Calculated properties

- Cu$_{2}$MnHfS$_{4}$ (I$\bar{4}$2m), +1% biaxial strain in the (010) plane: LC-ωPBE computed bandgap energy 7.57 eV
- Ba$_{3}$Sr$_{2}$CaPd$_{3}$Ag$_{3}$ (C2), +2% biaxial strain in the (100) plane, other dimensions held: TM electronic DOS in a window of about ±0.4 eV centered on the Fermi energy 0.536 states/eV per atom
- Na$_{2}$TiF$_{6}$ (P$\bar{3}$1m): r²SCAN atomic volume 12.6 Å^3/atom [experiment: Na2TiF6 (P-3m1): volume = 13.93 Å³/atom (diffraction)]
- FePdCu$_{2}$ (I$\bar{4}$m2): r²SCAN electronic DOS in a window of about ±0.2 eV centered on the Fermi energy 0.744 states/eV per atom, ⟨v$_{F}$⟩ 2.746 10⁵ m/s, spin polarization ratio near the Fermi energy -67.95 %, maximum atom-resolved spin moment 3.369 Bohr magnetons, orbital moment m$_{orb}$ of the most strongly magnetic element 0.064 Bohr magnetons
- Ca$_{2}$SeF$_{2}$ (P$\bar{3}$m1): AFQMC cohesive energy of the solid 4.971 eV atom⁻¹
- GaAl$_{5}$N$_{5}$Sb (P3m1): rSCAN electronic DOS in a window of about ±0.4 eV centered on the Fermi energy 0.089 states/eV per atom
- Ti$_{3}$IrNi$_{3}$Si$_{5}$ (R3m): PBEsol electronic DOS in a window of about ±0.4 eV centered on the Fermi energy 0.496 states/eV per atom
- NbCu$_{3}$Al (Cmcm), +0.75% uniaxial strain along [001]: HSE12 electronic DOS in a window of about ±0.2 eV centered on the Fermi energy 0.302 states/eV per atom
- Ba$_{3}$Mn$_{2}$FeO$_{9}$ (P3m1), -0.75% biaxial strain in the (0001) plane: BEEF-vdW magnetization M 0.27 μB/atom
- RbCrSe$_{2}$ (R$\bar{3}$m): WC elastic tensor component C$_{33}$ 85.80 GPa, elastic tensor component C$_{44}$ 29.94 GPa, maximum atom-resolved spin moment 2.817 Bohr magnetons, E$_{MCA}$ (positive: easy axis, negative: easy plane) 0.011 meV/atom, volumetric magnetocrystalline anisotropy K$_{mc}$ (positive for easy axis, negative for easy plane) 0.077 MJ/m³, orbital moment m$_{orb}$ of the most strongly magnetic element -0.002 Bohr magnetons
- Ni$_{3}$Ga (I4/mmm), +1.5% uniaxial strain along [110]: AM05 (remark: doubtful: the average over energy may be far from the value at the Fermi level itself, and can even change the other way) electronic DOS in a window of about ±0.2 eV centered on the Fermi energy 1.214 states/eV per atom
- MoAu3 (R-3m): HSE06 computed bandgap energy 0.00 eV
- C$_{7}$BrF$_{4}$N (Pna2$_{1}$), at 1 GPa: r²SCAN+D3(BJ)+SOC atomic volume 13.0 Å^3/atom [experiment: C7BrF4N (Pna21) at ambient pressure: volume = 14.34 Å³/atom (180 K, diffraction)]
- LiHf2Cl6 (P-31m), at 1 GPa: BLYP atomic volume 22.4 Å^3/atom
- ScSiTe$_{3}$ (P$\bar{3}$1m): rVV10 elastic tensor component C$_{13}$ 12.76 GPa, elastic tensor component C$_{33}$ 33.50 GPa, elastic tensor component C$_{44}$ 10.34 GPa, Poisson's ratio from the Hill-averaged bulk and shear moduli 0.252
- RbGeCl3 (Cmcm): PET-MAD-S 1.6 (machine-learned potential) B$_{0}$ 25 GPa
- PbGe$_{2}$SSe$_{2}$ (Imm2), at 2 GPa: LAK computed bandgap energy 0.90 eV
- TiCoCu (I4mm): PBEsol atomic volume 12.3 Å^3/atom
- Y$_{3}$NiAl$_{3}$Ge$_{2}$ (P$\bar{6}$2m): PBEsol+DMFT maximum long-time d-shell magnetic moment in the paramagnetic phase 0.074 Bohr magnetons, largest equal-time local magnetic moment of any d shell 1.006 Bohr magnetons, mass enhancement m*/m 1.066
- K$_{4}$AuI$_{2}$Cl (P$\bar{1}$): PBEsol+D3 average electron effective mass 0.65 mₑ
- NaH$_{6}$PO$_{6}$ (P2$_{1}$2$_{1}$2$_{1}$), at 7.5 GPa: PBEsol atomic volume 7.8 Å^3/atom [experiment: NaH6PO6 (P212121) at ambient pressure: volume = 9.77 Å³/atom (diffraction)]
- C$_{5}$H$_{10}$N$_{2}$O$_{7}$P$_{2}$ (P$\bar{1}$), at 2 GPa: HSE06+D3 atomic volume 8.3 Å^3/atom [experiment: C5H10N2O7P2 (P-1) at ambient pressure: volume = 9.14 Å³/atom (298 K, diffraction)]
- Zr$_{2}$FeCoNi$_{2}$GaAl (Pmm2): PBEsol magnetization M 0.06 μB/atom
- NiCo$_{2}$Ir$_{2}$ZnGa$_{2}$ (P4mm): MACE-MPA-0 (machine-learned potential) (remark: without LO-TO splitting) highest phonon wavenumber at q = 0 (without LO–TO splitting) 233 1/cm